Simulation summary

compound, space group, method, atomic volume [Å³ per atom], observed
cubic CsSnI3, Pm-3m, r2SCAN+rVV10, 46.6, "CsSnI3 (Pnma): volume 43.59 Å³/atom (300 K, diffraction)"